DFT results

Task: estimate the Stillinger-Weber (force field) result for ordered Cd0.25Hg0.25Zn0.5S (R3m, No. 160) (uniaxial strain ε = -3% along [11-20]).
Answer: E(ε) − E(0) 5.831 meV atom⁻¹ and tension-positive uniaxial stress -2.548 GPa

Q: What does SevenNet-0 (machine-learned potential) give for wurtzite InSb (P63mc, No. 186) (remark: without LO-TO splitting)?
A: The highest optical phonon frequency at Γ is 154 cm^-1.
In experiments on InSb (zincblende, F-43m), the highest zone-centre phonon is 179.6 cm⁻¹ (300 K, polarized micro-Raman).

Task: estimate the DFT (r2SCAN) result for Ni6Au3ZnCu2 (C2/m) (remark: doubtful).
Answer: E_form 0.04 eV per atom

Q: What does DFT (PBEsol) give for barium hafnium oxide (Ba6HfO8) (Fm-3m, No. 225) (under 1 GPa pressure)?
A: The lowest ω_opt(Γ) (< 0 if imaginary) is 22.22 cm^-1, the relative permittivity εr (electronic contribution, averaged over directions) is 3.995, the n_avg (long-wavelength limit, mean over directions) is 1.999 and the optical anisotropy Δn (ne − no) is 0.000.

Q: What does DFT (PBEsol) give for indium scandium aluminum arsenide (In2ScAlAs4) (R3m, No. 160)?
A: The theoretical Eg^dir is 0.778 eV.

Q: What does DFT (PBEsol) give for Ti2NiAl3 intermetallic (P3m1, No. 156) (constrained to the Ti2AgAl3 lattice)?
A: The lowest ω_opt(Γ) (< 0 if imaginary) is 44.69 cm^-1.

Task: estimate the DFT (r2SCAN) result for trirutile ZnTa2O6 (uniaxial strain ε = -3% along [001]).
Answer: atomic volume 11.4 Å3/atom
Experimentally, unstrained ZnTa2O6 (Pbcn) has a volume of 11.32 Å³/atom (diffraction).

Q: What does r2SCAN+D4 give for cubic RbMgCl3 (+1% equibiaxial strain in (110)) (remark: without LO-TO splitting)?
A: The highest optical phonon frequency at Γ is 273 cm^-1.

Q: What does DFT (r2SCAN) give for MgAg2 intermetallic (C2/c, No. 15)?
A: The E_form is -0.14 eV per atom.

Q: What does vdW-DF2 give for ordered Si0.5Ge0.5SSe (P-3m1, No. 164)?
A: The atomic volume is 23.3 Å3/atom.

Task: estimate the hybrid DFT (HSE06) result for Ba2RuInO6 (Fm-3m) (+1.5% biaxial strain in the (111) plane, other dimensions held) (remark: not the ground state).
Answer: average nearest-neighbor distance 2.169 Å, shortest In–neighbor distance in the first coordination shell 2.175 Å and longest center-to-vertex distance in the In coordination polyhedron 2.175 Å

Q: What does r2SCAN+SOC give for barium lanthanum tantalum oxide (Ba2LaTaO6) (R-3, No. 148) (+2.4% equibiaxial strain in (10-10))?
A: The theoretical electronic band gap is 4.00 eV.